Formula, Symmetry, System, experimental value, Method, Result
PbO, #59, -, PbO (phase not stated): band gap = 2.8 eV, DFT-HSE06, theoretical band gap 1.97 eV
TlCu2GaSe4, #82, -, -, DFT-r2SCAN, density 6.28 g/cm³; energy above competing phases 22 meV/atom; cohesive energy 3.28 eV/atom; states at Fermi level 0.01 per eV per atom
TaIrSi, #62, -, -, DFT-PBE, formation energy -0.81 eV/atom
Bi2GeTe4, R-3m, -, volume = 29.61 Å³/atom (diffraction), DFT-PBEsol, volume 31.3 Å³/atom
AcPt2Al3, C2/m, -, -, DFT-r2SCAN, formation energy -1.07 eV/atom
Sr3MoO6, #2, -, -, DFT-r2SCAN, density 5.14 g/cm³; energy above competing phases 31 meV/atom; cohesive energy 5.65 eV/atom
CsICl2, #205, -, "CsICl2 (R-3m): formation enthalpy = -511 kJ/mol (powder, reaction calorimetry with aqueous silver nitrate)", r2SCAN+rVV10, formation energy -1.36 eV/atom
Fe2IrTcO8, #44, -, -, DFT-r2SCAN, largest atomic moment 3.70 μB; magnetisation 0.00 T; size of the spin polarisation at Fermi level 74 %; lead of parallel spins over the best other order -93 meV per magnetic atom
Ac2Ni2O5, #55, -, -, r2SCAN+U, largest atomic moment 1.57 μB; magnetisation 0.00 T; lead of parallel spins over the best other order -94 meV per magnetic atom
La3HfSb5, #193, no spin, -, r2SCAN+rVV10, density 7.85 g/cm³; cohesive energy 4.92 eV/atom; states at Fermi level 0.304 per eV per atom
Sr2LuTaO6, I4/m, -, -, DFT-r2SCAN, density 7.55 g/cm³; energy above competing phases 10 meV/atom; cohesive energy 6.76 eV/atom
Ta5Re2Ni2C3, #139, -, -, DFT-r2SCAN, theoretical band gap 0.00 eV
ScPt2, #227, -, -, DFT-r2SCAN, formation energy -1.01 eV/atom
Ra2MnCl6, P-3, -, -, r2SCAN+U, largest atomic moment 4.51 μB; magnetisation 0.00 T; lead of parallel spins over the best other order -0.7 meV per magnetic atom
CoFe2HfO6, #146, -, -, r2SCAN+U, theoretical band gap 2.00 eV
CePt3B, P4mm, -, -, DFT-PBE, net magnetic moment 0.13 μB/atom